Simulation summary

compound  space group  system  method  remark  result  measured
orthorhombic perovskite FeSmO$_3$  -  -  PBE+D3  -  unit cell dimension a 5.665 angstrom; unit-cell parameter b 7.676 angstrom; c lattice constant 5.357 angstrom  a = 5.599 Å (301 K, synchrotron powder XRD, on the paper's own axes)
MnPd  Pm-3m  -  GGA-PBE  -  average volume per atom 14.6 Å^3/atom  volume 15.63 Å³/atom (diffraction)
ZrCuRbS$_3$  Cmcm, no. 63  -  r2SCAN+D4  -  unit cell dimension a 3.753 angstrom; unit-cell parameter b 14.617 angstrom; c lattice constant 9.804 angstrom  a = 3.76 Å (single crystal, 293 K, single-crystal X-ray diffraction, on the paper's own axes)
Al$_2$Co$_3$Si$_3$O$_{12}$ garnet  -  -  HSE06+D3  D3 may have made this false  unit cell dimension a 11.366 angstrom  a = 11.46 Å (diffraction)
aragonite CaCO$_3$  Pnma, no. 62  -  HSE06+D3  -  average volume per atom 11.0 Å^3/atom  volume 12.53 Å³/atom (diffraction)
CuRb$_2$Cl$_4$  Cmce, no. 64  -  optB86b-vdW  -  shear modulus (isotropic average) 8.09 GPa; aggregate Young's modulus 21.1 GPa; isotropic Poisson's ratio 0.304; single-crystal elastic constant C11 46.6 GPa; single-crystal elastic constant C12 13.6 GPa; single-crystal elastic constant C13 13.5 GPa  -
chalcopyrite GaCuS$_2$  -  -  r2SCANh  -  calculated direct gap E$_g$^dir 2.03 eV  band gap 2.4 eV (chalcopyrite, direct)
chalcopyrite CdGeP$_2$  -  -  r2SCAN+rVV10  -  static dielectric constant 13.0  static permittivity 12.02 (chalcopyrite)
stannite ZnCu$_2$GeSe$_4$  I-42m, no. 121  -  r²SCAN  -  calculated band gap E$_g$ 0.06 eV  ZnCu2GeSe4 (tetragonal): band gap 1.63 eV
3R-AlCuO$_2$  -  structure relaxed at the r²SCAN level  r2SCAN with independent particles and HSE06's gap, at 589 nm  -  optical refractive index 2.24; birefringence Δn 0.367  -
tetragonal NaBH$_4$  P4$_2$/nmc, no. 137  -  r2SCANh  -  unit cell dimension a 4.294 angstrom; c lattice constant 5.796 angstrom  a = 4.332, c = 5.869 Å (10 K, neutron powder diffraction)
HgCl  I4/mmm, no. 139  -  GGA-PBE  -  calculated direct gap E$_g$^dir 3.29 eV  -
MnSiO$_3$  P2$_1$/c, no. 14  -  revPBE+D3  D3 may have made this false  bulk modulus K 76 GPa  bulk modulus 102 GPa (clinopyroxene P21/c)
YAl2  Fd-3m  -  GGA-PBE  -  unit cell dimension a 7.877 angstrom  a = 7.863 Å (powder XRD)
Rb$_2$In$_2$Te$_6$O$_{16}$  P-1, no. 2  structure relaxed at the r²SCAN level  LC-ωPBE  -  calculated direct gap E$_g$^dir 9.60 eV  -
USi$_2$  I4$_1$/amd, no. 141  -  LAK  -  μ$_{spin}$(U) 2.26 μ_B  -